formula  symmetry  system  functional  remark  result  experimental value
Sn3GeSi2  P3m1  +0.5% biaxial strain in the (10-10) plane  SevenNet-l3i5 (machine-learned potential)  -  elastic strain energy 0.382 meV atom⁻¹; direction-averaged in-plane stress σip (positive for tension) 0.434 GPa  -
monoclinic Zr3Si2O10  No. 12  -  MACE-MPA-0 (machine-learned potential)  -  G_Hill 47.91 GPa; aggregate Young's modulus Y (VRH) 119.2 GPa; Poisson's ratio from the Hill-averaged bulk and shear moduli 0.243; longitudinal wave speed cL in a polycrystal 5.639 km/s; shear sound speed (polycrystalline) 3.284 km/s; Debye temperature ΘD from the average sound velocity 471.1 K  -
CuInSe2  P-4m2  at 1 GPa  PET-MAD-S 1.6 (machine-learned potential)  without LO-TO splitting  highest optical phonon frequency at Γ 209 cm^-1  CuInSe2 (I-42d) at ambient pressure: highest zone-centre phonon = 212 cm⁻¹ (unpolarised far-infrared reflectivity)
delta-NbNi3  -  +2.4% biaxial strain in the (010) plane  GGA-PBEsol  -  cell volume per atom 12.2 Å^3/atom  unstrained NbNi3 (Pmmn): volume = 12.32 Å³/atom (diffraction)
Fe2CoNi  P2/m  -  PET-OMat-S (machine-learned potential)  -  E_f 0.01 eV atom⁻¹  -
monoclinic Sc2GaIn3N6  No. 8  -3% biaxial strain in the (100) plane  GGA-PBEsol  doubtful  direction-averaged hole mass mh (harmonic mean) 0.477 m0  -
Sr2SeSO2  Cc  +3% biaxial strain in the (001) plane, other dimensions held  GGA-PBEsol  -  mean nearest-neighbor separation 2.035 Å; shortest S–neighbor distance in the first coordination shell 1.712 Å; longest S–neighbour distance in the first coordination sphere 1.715 Å  -
Li2NbTaO6  R3  -  PET-OMat-S (machine-learned potential)  -  cell volume per atom 11.6 Å^3/atom  -
double perovskite Sr2ZnMoO6  No. 87  -  GGA-PBEsol  doubtful  direction-averaged hole mass mh (harmonic mean) 0.791 m0  -
rhombohedral CuBiO2  No. 166  -  LDA  doubtful  DOS near EF (about ±0.2 eV) 0.131 states/eV per atom  -
tetragonal TiNiCu2Al8  No. 89  -  GGA-PBEsol  -  ρ 4.120 g/cm3; mean nearest-neighbor separation 2.509 Å; cell parameter a 6.054 Å; lattice parameter c 4.943 Å; ⟨d⟩ from the Ni site to its 10 NNs 2.551 Å  -
alpha-AlF3  -  at 8 GPa  GGA-PBE  -  cell parameter a 4.664 Å; lattice parameter c 12.56 Å; ρ 3.535 g/cm3; mean nearest-neighbor separation 1.804 Å; shortest Al–neighbor distance in the first coordination shell 1.804 Å; longest Al–neighbour distance in the first coordination sphere 1.804 Å  AlF3 (R-3c) at ambient pressure: a = 4.931, c = 12.446 Å (powder X-ray diffraction), density = 3.07 g/cm³ (288 to 298 K)